Calculated properties

Measurements on MgF2 (P42/mnm) find a highest zone-centre phonon of 511.2 cm⁻¹ (rutile, single crystal, 300 K, Raman spectroscopy). Calculations on rutile MgF<sub>2</sub> (space group P4<sub>2</sub>/mnm, No. 136) with PET-OMAD-S (machine-learned potential) (remark: without LO-TO splitting) yield a maximum zone-center phonon frequency (no LO-TO splitting) of 500 1/cm.
With GGA-PBEsol, we obtain for W<sub>2</sub>Pt (space group I4/mcm, No. 140) a C33 of 599.7 GPa, a C44 of 127.4 GPa, a Poisson's ratio (Hill) of 0.374, a longitudinal sound velocity v<sub>l</sub> (polycrystalline) of 4.620 km s⁻¹, a polycrystalline shear wave velocity of 2.071 km s⁻¹ and a Debye temperature Θ<sub>D</sub> from the average sound velocity of 275.6 K.